First-principles data

r2SCAN run on Mn2AlB2 MAB phase (Cmmm), +3% biaxial strain in the (001) plane finished: a = 2.954 Å, unit cell dimension b = 11.37 Å, cell length c = 2.775 Å, crystal density = 5.645 g/cc, average nearest-neighbor distance = 2.033 Å, minimum first-shell distance around B = 1.784 Å [expt.: Mn2AlB2 (Cmmm): a = 2.92, b = 11.061, c = 2.896 Å (powder XRD, on the paper's own axes)]
HSE06 run on rhombohedral RbLaTl2I6 (R3) (remark: without LO-TO splitting) finished: highest-frequency Γ mode without LO–TO splitting = 125 1/cm
r2SCAN run on trigonal Y2HfN3 (P-3m1) finished: DOS near E_F (about ±0.2 eV) = 0.180 states/eV per atom, direction-averaged Drude plasma frequency = 5.188 eV, Drude plasma frequency for light polarized in the basal plane = 5.453 eV, c-axis unscreened plasma energy = 4.611 eV, (ρλ)_avg over directions = 16.33 10⁻¹⁶ Ω m², basal-plane ρλ = 14.87 10⁻¹⁶ Ω m²
HSE06+BSE run on rocksalt SrO finished: index of refraction at 589 nm (excitons included) = 2.081 [expt.: refractive index = 1.87 (at 589.3 nm, 293 K)]
HSE06 run on tetragonal ZrPtPdZn (I-4m2) (remark: doubtful: it includes the strain energy of another functional's geometry) finished: ΔH_f = -0.94 eV/atom
r2SCAN run on TiRhAs (F-43m), -1% uniaxial strain along [111] finished: E_strained − E_unstrained = 1.118 meV per atom, uniaxial tensile stress (negative in compression) = -2.007 GPa
r2SCAN run on tetragonal MoPdNi2Ge2 (P4mm), -1.5% uniaxial deformation along [001], cell otherwise fixed finished: DOS near E_F (about ±0.2 eV) = 0.787 states/eV per atom, E_strained − E_unstrained = 2.896 meV per atom, uniaxial tensile stress (negative in compression) = -4.791 GPa
PET-OMAD-S (machine-learned potential) run on monoclinic Ba2AgAuO4 (C2/m), strained +1.12% in shear between [100] and [001] (remark: without LO-TO splitting) finished: highest-frequency Γ mode without LO–TO splitting = 550 1/cm
PET-OMAD-S (machine-learned potential) run on rhombohedral ScZrP2 (R-3m) finished: elastic constant C44 = 100.2 GPa, polycrystalline Poisson's ratio ν (Hill average) = 0.271, v_L (polycrystal) = 6.709 km/s, polycrystalline transverse sound velocity = 3.762 km/s, θ_D from elastic constants = 476.5 K
AM05 run on tetragonal RuNiGe (P4/nmm) finished: ΔH_f = -0.14 eV/atom
DD-r²SCANH run on monoclinic Sc2S3 (P2_1/m) finished: theoretical E_g^dir = 2.739 eV [expt.: Sc2S3 (Fddd): band gap = 2.8 eV]
rev-vdW-DF2 run on tetragonal Sc5RuAl4 (P4/mmm) (remark: doubtful: it includes the strain energy of another functional's geometry) finished: ΔH_f = -0.55 eV/atom